Simulation summary

| compound | symmetry | case | functional | V/N [Å³ per atom] | expt. |
|---|---|---|---|---|---|
| LiCuO | I4/mmm | - | rigid-ion Morse (force field) | 12 | volume = 11.50 Å³/atom (diffraction) |
| TaNb | Cmmm | - | PET-OMAD-S (machine-learned potential) | 18 | - |
| PbSSeZn | No. 156 | pressure: 6 GPa | WC | 25 | - |
| Hf3TiNb2N6 | C2/m | - | DFT (PBE) | 11 | - |
| Al$_{10}$CoMo | No. 148 | (0001)-plane biaxial strain: +2.4% | DFT (LDA) | 15 | - |
| ordered Si$_{0.5}$Ge$_{0.25}$Sn$_{0.25}$ | No. 156 | (10$\bar{1}$0)-plane biaxial strain: +1.2% | PET-MAD-S 1.6 (machine-learned potential) | 25 | - |
| FeNi$_{3}$ | No. 166 | - | MACE-MPA-0 (machine-learned potential) | 11 | FeNi3 (Pm-3m): volume = 11.14 Å³/atom (diffraction) |
| CaO$_{2}$SeTi | No. 25 | - | DFT (r2SCAN) | 16 | - |